Computed values

| compound | symmetry | method | average volume per atom [Å³/atom] | lab value |
|---|---|---|---|---|
| Re3Ga | P63/mmc | DFT (PBE) | 14.9 | - |
| CF2Sm2 | #164 | DFT (r2SCAN) | 15.9 | - |
| Pd2RhTh | #63 | DFT (r2SCAN) | 18.0 | - |
| Cl2HTl | #140 | DFT (r2SCAN) | 24.7 | - |
| HLiS | #40 | DFT (r2SCAN) | 15.7 | volume 15.90 Å³/atom (diffraction) |
| hafnon (HfO4Si) | - | r2SCAN+rVV10 | 10.7 | volume 10.73 Å³/atom (diffraction) |
| Na3NbS4 | #217 | r2SCAN+D3 | 22.0 | - |
| CaN2Sn | #166 | hybrid DFT (HSE06) | 12.9 | - |
| K2Se3 | #36 | DFT (r2SCAN) | 30.9 | volume 30.89 Å³/atom (diffraction) |
| scheelite-type O4RbTc | - | DFT (r2SCAN) | 18.7 | volume 18.70 Å³/atom (diffraction) |
| Rb2Zn(N3)4 | Pca21 | DFT (r2SCAN) | 16.6 | - |
| SiTiZn | #129 | DFT (r2SCAN) | 14.5 | - |
| Ca2H4Pd | #139 | DFT (r2SCAN) | 12.4 | - |
| Al3CTi | #123 | DFT (r2SCAN) | 14.1 | - |
| AuLu2Os | #225 | DFT (PBEsol) | 19.2 | - |
| Ba2AgO | Cmme | r2SCAN+rVV10 | 33.9 | - |
| Al3Sb3Se2Zn2 | #44 | hybrid DFT (HSE06) | 26.9 | - |
| CaTiOF4 | P21/c | DFT (r2SCAN) | 14.1 | - |
| (NO)(BrF6) | R3 | r2SCAN+D4 | 14.6 | - |
| Cs2O13Ti6 | #12 | hybrid DFT (HSE06) | 13.4 | - |
| CoO8Sr4Ta | #65 | DFT (r2SCAN) | 13.4 | - |
| NTa | #194 | DFT (r2SCAN) | 10.6 | NTa (P6/mmm): volume 11.31 Å³/atom (diffraction) |
| Na2CuVS4 | P-42m | r2SCAN+rVV10 | 30.5 | - |
| Al2BaLaO6 | #123 | DFT (r2SCAN) | 11.4 | - |